Within LDA, In2Te2S in R-3m (remark: without LO-TO splitting) is found to have a top zone-centre optical mode of 187 1/cm.

Within PBEsol, Ag2In2IClBr2 in P4mm (remark: without LO-TO splitting) is found to have a top zone-centre optical mode of 183 1/cm.

InGaSe2 in R3m was studied in SevenNet-l3i5+D3(BJ) (machine-learned potential) (remark: without LO-TO splitting), where its top zone-centre optical mode equals 260 1/cm.

An atomically thin sheet of gallium(II) selenide (GaSe) (+0.8% in-plane biaxial strain) was studied in PBE (remark: without LO-TO splitting), where its top zone-centre optical mode equals 274 1/cm.

Within PBEsol, cuprite (dicopper oxide) (remark: without LO-TO splitting) is found to have a top zone-centre optical mode of 659 1/cm. When it is measured, the highest zone-centre phonon is 605 cm⁻¹ (cuprite, single crystal, infrared reflectance with Kramers-Kronig transformation).

Within PBEsol, smithsonite (zinc carbonate) (remark: without LO-TO splitting) is found to have a top zone-centre optical mode of 1405 1/cm. In the lab, it shows a highest zone-centre phonon of 1408 cm⁻¹ (powder, Raman).

rhombohedral Cu3FeSi4 in R3, no. 146 was studied in PET-OMat-S (machine-learned potential) (remark: without LO-TO splitting), where its top zone-centre optical mode equals 329 1/cm.

HfGeO4 in P-4m2 was studied in r2SCAN (remark: without LO-TO splitting), where its top zone-centre optical mode equals 751 1/cm.

orthorhombic Ti2GeO6 in C222, no. 21 ([100] axis strained by +2.4%, remaining dimensions unchanged) was studied in PBEsol (remark: without LO-TO splitting), where its top zone-centre optical mode equals 974 1/cm.

Within rev-vdW-DF2, trigonal tellurium (under biaxial strain of +1.6% in the (0001) plane, other dimensions fixed) (remark: without LO-TO splitting) is found to have a top zone-centre optical mode of 125 1/cm. When unstrained Te (crystalline tellurium, P3121) is measured, the highest zone-centre phonon is 142 cm⁻¹ (Raman scattering).

Within PET-MAD-S 1.6 (machine-learned potential), a sheet of GeSe2 (remark: without LO-TO splitting) is found to have a top zone-centre optical mode of 302 1/cm.

A sheet of Ga2SeS (+1% biaxial strain in its plane) was studied in PET-OMat-S (machine-learned potential) (remark: without LO-TO splitting), where its top zone-centre optical mode equals 314 1/cm.

orthorhombic chromium tantalate (CrTaO4) in Cmmm, no. 65 (under biaxial strain of -3% in the (001) plane, other dimensions fixed) was studied in PBE (remark: without LO-TO splitting), where its top zone-centre optical mode equals 840 1/cm.

tetragonal barium titanium oxide ((100)-plane biaxial strain: -1%) was studied in PBEsol (remark: without LO-TO splitting), where its top zone-centre optical mode equals 510 1/cm. As measured, unstrained BaTiO3 (P4mm) has a highest zone-centre phonon of 515 cm⁻¹ (single crystal, Raman).

trigonal In6PAs5 in P3m1, no. 156 ((0001)-plane biaxial strain: +1.2%) was studied in r2SCAN (remark: without LO-TO splitting), where its top zone-centre optical mode equals 312 1/cm.

Within PET-OMat-S (machine-learned potential), B3NAsSb in P3m1 (remark: without LO-TO splitting) is found to have a top zone-centre optical mode of 943 1/cm.

cubic iridium monosilicide (IrSi) in Pm-3m, no. 221 was studied in PBEsol (remark: without LO-TO splitting), where its top zone-centre optical mode equals 192 1/cm.

Within PET-OMat-S (machine-learned potential), cubic lanthanum hexaboride (LaB6) in Pm-3m, no. 221 (remark: without LO-TO splitting) is found to have a top zone-centre optical mode of 1263 1/cm. As measured, it has a highest zone-centre phonon of 1258 cm⁻¹ (A1g, highest Raman-active mode, Raman scattering).

L10 PdZn in P4/mmm, no. 123 (-2% axial strain in the [100] direction) was studied in MACE-MPA-0 (machine-learned potential) (remark: without LO-TO splitting), where its top zone-centre optical mode equals 179 1/cm.

Within PET-OMAD-S (machine-learned potential), tetragonal iridium dioxide (IrO2) in P42/mnm, no. 136 (+1% axial strain in the [001] direction) (remark: without LO-TO splitting) is found to have a top zone-centre optical mode of 771 1/cm. In experiments on unstrained IrO2 (rutile, P42/mnm), the highest zone-centre phonon is 752 cm⁻¹ (Raman scattering).

Within PBEsol, cubic BaMgHfTiO6 in F-43m, no. 216 (remark: without LO-TO splitting) is found to have a top zone-centre optical mode of 852 1/cm.

Within PBE, orthorhombic Sr2HfTiO6 in Amm2, no. 38 (remark: without LO-TO splitting) is found to have a top zone-centre optical mode of 751 1/cm.

hexagonal NbMoN2 in P-6m2, no. 187 (pressurized to 10 GPa) was studied in PBE (remark: without LO-TO splitting), where its top zone-centre optical mode equals 592 1/cm.

cubic SrNaIn2 in Fm-3m, no. 225 was studied in PBE (remark: without LO-TO splitting), where its top zone-centre optical mode equals 140 1/cm.

cubic Gd3CSb in Pm-3m, no. 221 was studied in PET-OMat-S (machine-learned potential) (remark: without LO-TO splitting), where its top zone-centre optical mode equals 339 1/cm.

4H-Ag in P63/mmc was studied in PBEsol (remark: without LO-TO splitting), where its top zone-centre optical mode equals 180 1/cm.

trigonal ordered Sc0.25Al0.75N in P3m1, no. 156 was studied in PBE (remark: without LO-TO splitting), where its top zone-centre optical mode equals 784 1/cm.

Within MACE-MPA-0 (machine-learned potential), Cd4S3Se in Pmm2 (+1.6% biaxial strain in the (001) plane, other dimensions held) (remark: without LO-TO splitting) is found to have a top zone-centre optical mode of 252 1/cm.

BaIn2 in P4/nmm (-4.5% uniaxial strain along [110]) was studied in RPBE (remark: without LO-TO splitting), where its top zone-centre optical mode equals 123 1/cm.

trigonal GeSi2 in P-3m1, no. 164 (-1.2% axial strain in the [1-100] direction) was studied in PET-MAD-S 1.6 (machine-learned potential) (remark: without LO-TO splitting), where its top zone-centre optical mode equals 493 1/cm.

Within rev-vdW-DF2, trigonal SbBP2 in P-3m1, no. 164 (remark: without LO-TO splitting) is found to have a top zone-centre optical mode of 781 1/cm.

trigonal Pb2Ge5C in P3m1, no. 156 was studied in MACE-MPA-0 (machine-learned potential) (remark: without LO-TO splitting), where its top zone-centre optical mode equals 383 1/cm.